Rb2Ge2O5 (#167); r2SCAN+rVV10; crystal density 3.83 g/cm³; E_hull (compound itself excluded from the hull) 30 meV/atom; E_coh 4.60 eV per atom
Rb2PdO2 (#139); r2SCAN meta-GGA; highest magnetic moment on any atom 0.80 μB; magnetisation μ0M 0.00 T; lowest energy among non-FM spin configurations, referenced to FM -5 meV per magnetic atom
K4Pt3 (P63/m); a learned potential, on a structure that the potential relaxed and DFT didn't; volume of the MLFF-optimized structure without DFT optimization 36.06 Å^3/atom; MLIP formation energy (MLIP-relaxed structure, no DFT relaxation) 0.147 eV per atom; energy relative to competing phases from a machine-learning potential, on a geometry optimized with the potential but not with DFT 235 meV/atom
Ca3Cu2N3 (I4/mmm); r2SCAN meta-GGA; V/N 15.3 Å^3/atom
Ca3Rh4Ge4 (#217); DFT-LDA; magnetization M 0.00 μB/atom
Y3Zn4Te (#166); r2SCAN meta-GGA; transport spin polarization (negative if minority spins dominate) 0.0 %; smallest principal value of the plasma frequency tensor 2.42 eV; free-carrier plasma frequency along the direction where it is highest 3.32 eV; ρ0λ 22.8 10⁻¹⁶ Ω m²; ρ0λ along the optimal transport axis 20.2 10⁻¹⁶ Ω m²; resistivity times electron mean free path along the axis where the product is largest 30.8 10⁻¹⁶ Ω m²
Sr4NiPdAg2 (#187); r2SCAN meta-GGA; crystal density 4.45 g/cm³; E_coh 2.91 eV per atom; N(EF) 0.701 per eV per atom
LiTlIn (#99); r2SCAN meta-GGA; crystal density 7.89 g/cm³; E_hull (compound itself excluded from the hull) 62 meV/atom; E_coh 2.21 eV per atom; N(EF) 0.35 per eV per atom
Sb4Te2Se (#166); r2SCAN with spin-orbit coupling; r²SCAN bandgap Eg with SOC 0.06 eV
Co2Ir7C (P-3m1); r2SCAN meta-GGA; TDDFT reflectance at 58.4 nm 29.1 %; TDDFT reflectance at 30.4 nm 2.76 %; TD-DFT optical penetration depth δp at λ = 58.4 nm 3.7 nm; TD-DFT optical penetration depth δp at λ = 30.4 nm 13.1 nm
KYO2 (#194); r2SCAN meta-GGA; average electron effective mass 0.78 mₑ
Li3TaS4 (#215); r2SCAN+rVV10; V/N 27.0 Å^3/atom
Mg2NiH4 (I41/a), carriers: electrons; a calculation of masses (PBEsol's bands fitted to HSE06's, without spin-orbit coupling); HSE06 minimum direct CB1–CB2 splitting near the CBM 0.00 eV
RbMgSbCl6 (F-43m); r2SCAN+rVV10; formation energy per atom -1.66 eV per atom
YAl6SiP8 (#156); a learned potential, Reuss's bound at 300 K, on a structure that the potential relaxed and DFT didn't; Reuss bulk modulus at 300 K from a machine-learning interatomic potential 88.2 GPa
YAu2Sn (#225), wavelength: 633, thickness: 10; PBE, for the best-conducting or the mean polarisation; first plasmon energy Ep (best-conducting or mean polarisation) 12.24 eV
Zr5Ti9S28 (P2/m); HSE06 hybrid DFT; theoretical Eg^dir 1.14 eV
Li2Ca3Ge2Te6 (#166); r2SCAN, of the electrons alone, at long wavelengths; birefringence Δn 0.464; index of refraction (n) 3.062
Li9Zn2P2F7 (#63); r2SCAN meta-GGA; magnetization M 0.00 μB/atom
scheelite-type erbium tantalate; r2SCAN meta-GGA; V/N 12.0 Å^3/atom; vs observed: ErTaO4 (P2/c): volume 12.17 Å³/atom (diffraction)
PbBeGeO4 (#8); r2SCAN, of the electrons alone, at long wavelengths; index of refraction (n) 1.938; birefringence Δn 0.064
Rb2Te5 (#12); evGW0; theoretical VBM–CBM gap 1.06 eV
SrRuSi3 (#107); DFT (PBE); crystal density 4.93 g/cm³; E_hull (compound itself excluded from the hull) 76 meV/atom; E_coh 4.85 eV per atom; N(EF) 0.44 per eV per atom
Be2VO3F3 (#4); r2SCAN meta-GGA; ε_inf 2.69; frequency of the softest optical mode at the Brillouin-zone center 54 1/cm; highest optical phonon frequency for q → 0 including the nonanalytic term 1078 1/cm
BaTc3As3 (#176); r2SCAN+rVV10, from the Fermi surface; average plasma frequency ωp 2.53 eV
MgTiF6 (Fm-3m); DD-r2SCANH; smallest vertical gap relative to the band gap Eg, both from DD-r2SCANH 0.00 eV
Tl2NiPtO6 (#146); r2SCAN+U; highest magnetic moment on any atom 1.68 μB; magnetisation μ0M 0.00 T; lowest energy among non-FM spin configurations, referenced to FM -6 meV per magnetic atom
half-Heusler MgPdSb; phonons alone in r2SCAN, at 300 K; mean free path of conduction electrons at 300 K with the r2SCAN meta-GGA 11.5 nm
lead metaniobate (PbNb2O6) (#147); r2SCAN+rVV10; theoretical VBM–CBM gap 2.85 eV
RbLiSn2P2 (P-3m1); optB88-vdW; formation energy per atom -0.35 eV per atom
indium antimonide (InSb); r2SCAN meta-GGA; V/N 35.2 Å^3/atom; vs observed: volume 33.85 Å³/atom (diffraction)
Sc3CdC (Pm-3m); r2SCAN meta-GGA; formation energy per atom -0.57 eV per atom